First-principles data

Bi2S3 in P-1, neutral v_S (4-fold site), 30-site supercell, μ_S at the S-rich limit
functional: PET-OMat-S (machine-learned potential)
E_f: 1.47 eV

Cr3N in P312
functional: HSE03
electronic density of states near the Fermi level (within about 0.4 eV): 0.732 states/eV per atom

Ga2Al5As7 in Cm, neutral As_i, periodic cell with 42 atoms
functional: LDA
net spin magnetisation per cell: 1 Bohr magnetons
largest atomic spin magnetic moment: 0.447 Bohr magnetons

Hf3ZrCN2 in R3m
functional: HSEsol
electronic density of states near the Fermi level (within about 0.4 eV): 0.384 states/eV per atom

Sr2In in P31m, neutral In_i, 27-site supercell, μ_Sr at the Sr-rich limit
functional: r²SCAN
E_f: 0.10 eV

Zr4MoIn3 in P4/mmm
functional: HSE
electronic density of states near the Fermi level (within about 0.4 eV): 0.499 states/eV per atom

RuIn3, (100) film, ~10 Å thick, outermost In replaced by Tl
functional: vdW-DF
remark: doubtful
work function: 3.73 eV

La5Au in P4/mmm, Zr_La (next to 12 La), 1/20 substitution
functional: r²SCAN
ΔE_sub: 0.51 eV

AgAl3As2Se2 in P-4m2
functional: PET-MAD-S 1.6 (machine-learned potential)
polycrystalline shear modulus in the Voigt-Reuss-Hill approximation: 28.03 GPa
modulus of elasticity (Hill average): 72.93 GPa
C11: 108.8 GPa
C12: 25.24 GPa
C13: 47.52 GPa
C33: 91.11 GPa

CaYCuTe3 (010) in P2_1/m, d_slab = 6.3 Å
functional: HSE12s
computed bandgap: 0.93 eV

Pd5Al3 in Pbam, Pt_Pd (next to 5 Al and 7 Pd), 1/20 substitution
functional: PET-OMat-S (machine-learned potential)
ΔE_sub: -0.15 eV

A15 Mo3Si in Pm-3n, Mn_Si, 1/8 substitution
functional: GGA-PBEsol
ΔE_sub: 1.77 eV

TaRuCu2 (100) in I4/mmm, d_slab = 3.6 Å
functional: r²SCAN
electronic density of states near the Fermi level (within about 0.2 eV): 0.649 states/eV per atom

Sc4TiSb5 (110) in I4/mmm, d_slab = 11.5 Å
functional: WC
work function: 4.05 eV

CaCo2SiGe in I4mm, neutral N interstitial, 25-atom cell
functional: GGA-PBEsol
electronic density of states near the Fermi level (within about 0.4 eV): 0.527 states/eV per atom

HfZr2Ti2N5 in Immm, (001) surface, 15.6 Å film
functional: WC
computed bandgap: 0.00 eV

MgRhZn in I4/mmm
functional: PET-OMat-S (machine-learned potential)
bulk elastic modulus: 84 GPa

beta-SrAl2O4 in P6_3, N_O (site 2 of 4), 1/24 substitution
functional: vdW-DF-cx
computed widest DOS gap near the Fermi level EF: 2.741 eV
computed E_gap (HOMO-LUMO): 0.937 eV
lab value: undoped SrAl2O4 (P21): band gap = 6.5 eV

MgCd2SeTe2 in P1, S_Se (next to 2 Cd and 2 Mg), 1/6 substitution
functional: r²SCAN
unit cell dimension a: 4.507 Å
b lattice parameter: 9.014 Å
lattice parameter c: 10.02 Å
average distance from the dopant site to its 4 nearest neighbors: 2.557 Å
relative change in mean atomic volume: -0.743 %

ZrInTe in P4/nmm, Se_Te, 1/8 substitution
functional: r²SCAN
ΔE_sub: -0.47 eV

ScZrN2 in R-3m, (11-20) surface, 9.6 Å film
functional: GGA-PBEsol
surface energy γ: 3.06 J/m^2

ZrPtSe2Te2 in Cm
functional: r²SCAN+D3(BJ)
V/N: 26.0 Å³/atom

La2AuZnSi2 in P-6m2, K substituting for La, 1 in 8
functional: r²SCAN
ΔE_sub: 2.31 eV

Sn2Se3 in R-3m, sheet, 1 layer thick
functional: LDA (VWN)
electronic density of states near the Fermi level (within about 0.2 eV): 0.433 states/eV per atom

Pt2Zn3Sn2 in P6_3/mmc, In_Zn (9-fold site), 1/18 substitution
functional: rMS-RPBEl
remark: doubtful: it includes the strain energy of another functional's geometry
ΔE_sub: 0.45 eV

BaSrPbF6 in Imm2
functional: PET-MAD-S 1.6 (machine-learned potential)
polycrystalline transverse sound velocity: 2.185 km/s
ΘD (elastic): 279.5 K

YScAgCu in P4mm
functional: r²SCAN
unit cell dimension a: 3.396 Å
lattice parameter c: 7.023 Å

half-Heusler LiZnAs in F-43m
functional: HSE
computed bandgap: 1.51 eV
lab value: band gap = 1.51 eV

CrRh in Cmmm, (100) surface, 8.6 Å film
functional: r²SCAN+rVV10
work function: 4.85 eV

Cs3K2AuAs2 (11-20) in R-3m, d_slab = 8.9 Å
functional: HSE
computed bandgap: 0.47 eV

B-Ta2O5 in C2/c, neutral H interstitial, 28-atom cell
functional: SCAN
net spin magnetisation per cell: 1 Bohr magnetons
largest atomic spin magnetic moment: 0.375 Bohr magnetons

BaGa4 in I4/mmm, La_Ba, 1/5 substitution
functional: r²SCAN
ΔE_sub: -0.28 eV